Crystal & Space group & System & Method & Calculated E$_g$ [eV] & measured \\
\hline
SnSr$_6$GeNF & F-43m, No. 216 & - & PBEsol+D3(BJ) & 0.00 & - \\
Ag$_2$BaSe$_2$ & I4/mmm, No. 139 & - & DSH & 1.64 & - \\
AlGa$_4$InSb$_6$ & P3m1, No. 156 & - & B3LYP & 0.79 & - \\
SnNi$_2$Zr$_2$ & Cmmm, No. 65 & +0.75% biaxial strain in the (010) plane & PBEsol & 0.00 & - \\
RuAl & P2$_1$/m, No. 11 & on the lattice of AlCu & r2SCAN & 0.00 & unstrained RuAl (Pm-3m): band gap = 0 eV (metallic, no gap) \\
Na3WO3F3 & R3 & -1.2% uniaxial strain along [0001] & DD-PBE0 & 8.56 & - \\
Ga$_3$PSb$_2$ & P3m1, No. 156 & on the lattice of Ga3PAs2 & r2SCAN & 0.00 & - \\
wurtzite AlSb & P63mc & +0.75% biaxial strain in the (0001) plane & HSE06 & 1.49 & unstrained AlSb (zincblende, F-43m): band gap = 1.58 eV (300 K) \\
wurtzite ZnTe & P63mc & +2.4% biaxial strain in the (0001) plane, other dimensions held & LDA & 1.17 & ZnTe (P63mc): band gap = 2.3 eV (nanostructure, micro-photoluminescence of single nanowires at room temperature) \\
Ba$_4$P$_2$IBr & P2/m, No. 10 & - & HSE06 & 1.92 & - \\
NaBSiS$_4$ & I-4, No. 82 & - & HSE06 & 4.60 & - \\
RuRhAu2 & I-4m2 & - & HSE06 & 0.00 & - \\